Computed values

- rhombohedral lithium metathioborate (space group R3m): MACE-MPA-0 (machine-learned potential) (remark: without LO-TO splitting) highest optical phonon frequency at Γ 773 cm-1
- cubic FeV$_3$ (space group Fm-3m): DFT (PBEsol) (remark: without LO-TO splitting) highest optical phonon frequency at Γ 308 cm-1
- orthorhombic Ni$_6$Co$_3$FeMn$_2$ (space group Pmm2): MACE-MPA-0 (machine-learned potential) (remark: without LO-TO splitting) highest optical phonon frequency at Γ 259 cm-1
- monoclinic InSc$_5$N$_6$ (space group P2/m): PET-MAD-S 1.6 (machine-learned potential) (remark: without LO-TO splitting) highest optical phonon frequency at Γ 655 cm-1
- galena (lead sulfide): DFT (PBE) (remark: doubtful; without LO-TO splitting) highest optical phonon frequency at Γ 49 cm-1 [measured: highest zone-centre phonon 65.04 cm⁻¹ (300 K, zone-centre TO phonon)]
- trigonal Mo$_4$SSe$_4$Te$_3$ (space group P3m1): PET-OMat-S+D3(BJ) (machine-learned potential) (remark: without LO-TO splitting) highest optical phonon frequency at Γ 423 cm-1
- niobium diselenide, atomically thin sheet, +1% biaxial strain in its plane: GFN1-xTB (tight binding) (remark: without LO-TO splitting) highest optical phonon frequency at Γ 257 cm-1
- cubic nickel disilicide (space group Fm-3m), +1.5% biaxial strain in the (001) plane: MACE-MPA-0 (machine-learned potential) (remark: without LO-TO splitting) highest optical phonon frequency at Γ 282 cm-1
- gallium(II) sulfide, atomically thin sheet: r2SCAN+SOC (remark: without LO-TO splitting) highest optical phonon frequency at Γ 363 cm-1
- Zn2SSe (space group R3m): DFT (PBE) (remark: without LO-TO splitting) highest optical phonon frequency at Γ 315 cm-1
- LaCo3Si2 (space group P6/mmm): WC (remark: without LO-TO splitting) highest optical phonon frequency at Γ 424 cm-1
- NbN (space group P63mc): r2SCAN meta-GGA (remark: without LO-TO splitting) highest optical phonon frequency at Γ 637 cm-1
- trigonal ordered MoS$_{1.5}$Se$_{0.5}$ (space group P3m1), -3% uniaxial strain along [1-100]: PBE+D3(BJ) (remark: without LO-TO splitting) highest optical phonon frequency at Γ 466 cm-1
- rhombohedral Cd$_4$KP$_3$ (space group R-3m), -1.5% biaxial strain in the (0001) plane: DFT (PBEsol) (remark: without LO-TO splitting) highest optical phonon frequency at Γ 279 cm-1
- GeS, sheet, +2.4% uniaxial strain in its plane, at right angles to a shortest lattice vector, other dimensions held: DFT (PBEsol) (remark: without LO-TO splitting) highest optical phonon frequency at Γ 340 cm-1
- cubic ZrMg$_4$N$_4$ (space group P-43m): DFT (PBE) (remark: without LO-TO splitting) highest optical phonon frequency at Γ 646 cm-1